According to PBE, zirconium(IV) silicate (Pmma, No. 51) has a crystallographic density Dx of 2.164 g/cm³, an average nearest-neighbour interatomic distance of 1.734 Å, a lattice parameter a of 5.578 Å, a cell length b of 5.969 Å, a unit-cell edge length c of 8.449 Å and an average distance from the Zr site to its 4 nearest neighbors of 1.952 Å. When ZrSiO4 (zircon, I41/amd) is measured, the density is 4.7 g/cm³ (298 K). At the TASK level, GaB2N2P (P3m1, No. 156) (under an applied pressure of 10 GPa) shows a theoretical smallest valence-to-conduction band gap at the same k-point of 1.902 eV. According to PBEsol, Cs2Ba2Cl3Br3 (Pmm2) has a formation energy per atom of -2.2 eV per atom. At the optB88-vdW level, HfZr3O8 (Pmmm, No. 47) shows an average volume per atom of 11 Å³/atom. According to PET-OMAD-S (machine-learned potential), LiInCl4 (R-3m, No. 166) has a lowest zone-centre optic mode frequency (negative when imaginary) of -91.54 1/cm. At the PET-OMat-S (machine-learned potential) level, PtCuAl (I4mm, No. 107) (under an applied pressure of 9 GPa) shows an average volume per atom of 13 Å³/atom. According to PBE+U, Mn2TiV2O8 (P21/c) has a magnetic moment of 0.0 μB/atom. According to HSEsol, PbZn2S2Se (P3m1, No. 156) has a theoretical bandgap energy of 0.8 eV. According to HSE06@PBE, ZnHfO3 (R3c) has a theoretical bandgap energy of 5.4 eV. At the PBE level, an isolated sheet of WSeTe shows a theoretical bandgap energy of 1.2 eV. At the HSE03 level, LiI (P63mc) (-2.25% biaxial strain in the (0001) plane, other dimensions held) shows a theoretical smallest valence-to-conduction band gap at the same k-point of 5.378 eV. When LiI (P63mc) is measured, the optical gap is 6.12 eV (film, exciton spectrum). At the PBE level, CrCoB8 (C2/m, No. 12) shows an average volume per atom of 7 Å³/atom. At the PBE level, titanium(IV) oxide (Fd-3m, No. 227) (remark: doubtful) shows a reciprocal of the direction-averaged inverse hole effective mass of 1.312 m₀. When TiO2 (anatase, I41/amd) is measured, the hole mass is 0.8 m_e. According to PBE, W4Cr (R-3m, No. 166) (biaxial ε∥ = -1%, (11-20) plane) has an out-of-plane strain ε⊥ for the (11-20) orientation of 0.849 %. At the rev-vdW-DF2 level, Ge2O3H2 (R-3) (+0.75% shear strain between [11-20] and [1-100]) shows a reciprocal of the direction-averaged inverse hole effective mass of 2.679 m₀, an E_strained − E_unstrained of 0.011 meV atom⁻¹ and a shear stress τ of 0.063 GPa. According to PBE, LiGaAsCl (I212121) (remark: doubtful) has an average high-frequency dielectric constant of 6.220 and a zero-frequency electronic refractive index (directional average) of 2.494.